DFT results

[PET-MAD-S 1.6 (machine-learned potential)] Ta2SiGe3 in Amm2: volume = 15.6 Å³ per atom
[HSE06] Sc2VPO8 in I-4m2, 1 + 1 superlattice: calculated band gap = 4.53 eV; vs measured: ScV0.5P0.5O4 (alloy, I41/amd): band gap = 3.46 eV (295 K, diffuse reflectance)
[LDA] CaTlSCl, 2D sheet, two layers, parallel, Tl over Cl (remark: doubtful): electron affinity (EA) = 6.19 eV
[EV93] Cd4MgHgSe4Te2 in Pmn21, 2 + 2 superlattice: electron effective mass = 0.11 m_0
[GLLB-SC] SrAsH in R3m: calculated band gap = 1.86 eV
[r2SCAN] KAuAl2O4 in P-3m1, 2 + 2 superlattice: density = 6.706 g/cm^3, average nearest-neighbor distance = 2.108 Å, unit-cell edge length a = 2.885 Å, c lattice constant = 24.32 Å, mean separation ⟨d⟩ between potassium and its 12 closest neighbors = 2.748 Å, mean separation ⟨d⟩ between gold and its 12 closest neighbors = 2.793 Å
[HSE06] InAl2GaAsPSb2 in P1, 1 + 1 superlattice: mean separation ⟨d⟩ between arsenic and its 4 closest neighbors = 2.515 Å
[LDA] AlGaTe2 in P4/mmm, 1 + 1 superlattice: DOS within ~0.4 eV of EF = 0.402 states/eV per atom
[r2SCAN] CaAg2 in P6/mmm: ΔEf = -0.25 eV atom⁻¹; vs measured: CaAg2 (Imma): formation enthalpy = -72 kJ/mol (by solution calorimetry)
[HSEsol] Rb2Zn2AsP in P-3m1, 2 + 2 superlattice: volume = 26.7 Å³ per atom
[HSE06] RbCuC2 in P42/mmc: median optical transition energy = 7.407 eV
[SCAN] Ga6N3P2As in Pm: DOS within ~0.4 eV of EF = 0.026 states/eV per atom
[DD-RSH-CAM] wurtzite CdSe: calculated band gap = 1.69 eV; vs measured: band gap = 1.7 eV (bulk)
[SevenNet-l3i5+D3(BJ) (machine-learned potential)] Cd2Hg2SeTe3 in P3m1, 4 + 4 superlattice: ΔEf = -0.25 eV atom⁻¹
[SevenNet-0 (machine-learned potential)] V3Cr3Sn2 in R-3, 2 + 2 superlattice: ΔEf = 0.03 eV atom⁻¹
[PET-OMat-S (machine-learned potential)] W8CoNi in P4/n, 2 + 2 superlattice: volume = 15.3 Å³ per atom